{"formula": "LiSe", "sg": "P-1", "xc": "DFT-LDA", "computed E_g [eV]": 0.6}
{"formula": "ZnCd₅Se₃STe₂", "sg": "Cm, no. 8", "xc": "CAM-B3LYP", "energy of mixing ΔE_mix (reference states: Cd₅ZnSe₄Te₂ and Cd₅ZnS₄Te₂, both in space group Cm) [meV atom⁻¹]": 1.217}
{"formula": "beta-GaS", "case": "uniaxial [11-20] strain of +2%", "xc": "SevenNet-0+D3(BJ) (machine-learned potential)", "remark": "without LO-TO splitting", "maximum zone-center phonon frequency (no LO-TO splitting) [1/cm]": 328, "experiment": "unstrained GaS (layered hexagonal, P63/mmc): highest zone-centre phonon = 359 cm⁻¹ (Raman spectroscopy)"}
{"formula": "BaSr2I6", "sg": "R-3m", "xc": "rVV10", "m_h* (harmonic average over directions) [m_0]": 0.666, "G_H [GPa]": 5.98, "E_VRH [GPa]": 15.74, "stiffness matrix element C11 [GPa]": 23.81, "stiffness matrix element C12 [GPa]": 9.90}
{"formula": "AuBa₂Sb", "sg": "Fm-3m, no. 225", "xc": "DFT (r2SCAN)", "computed lowest direct bandgap [eV]": 1.248}
{"formula": "Nb2Al", "sg": "I4/mmm", "xc": "DFT (r2SCAN)", "density [g/cm³]": 6.762, "mean nearest-neighbour distance [angstrom]": 2.844, "lattice constant a [angstrom]": 3.449, "unit-cell parameter c [angstrom]": 8.786, "⟨d_NN⟩ (Nb site, 14-fold coordination) [angstrom]": 3.029, "experiment": "Nb2Al (P42/mnm): density = 6.9 g/cm³"}
{"formula": "Sn₂PbZnTe₄", "sg": "P2/m, no. 10", "xc": "DFT (r2SCAN)", "mean atomic volume [Å^3/atom]": 31}
{"formula": "PbBaSSe", "sg": "R3m, no. 160", "xc": "DFT-LDA", "computed E_g [eV]": 1.5}
{"formula": "Mo₃TiS₂Se₆", "sg": "P3m1, no. 156", "xc": "DFT-LDA", "D(E) averaged from about 0.4 eV below to about 0.4 eV above E_F [states/eV per atom]": 0.162}
{"formula": "GaAlCr₂S₆", "sg": "Cm, no. 8", "xc": "rVV10", "heat of formation [eV per atom]": -0.9}
{"formula": "AlZr₆Mg", "sg": "P4/mmm, no. 123", "xc": "EAM (force field)", "G_H [GPa]": 26.95, "E_VRH [GPa]": 73.87, "stiffness matrix element C11 [GPa]": 111.2, "stiffness matrix element C12 [GPa]": 86.62, "stiffness matrix element C13 [GPa]": 86.88, "stiffness matrix element C33 [GPa]": 110.6}
{"formula": "Mg2AuZn3", "sg": "R-3m", "xc": "SCAN+rVV10", "heat of formation [eV per atom]": -0.4}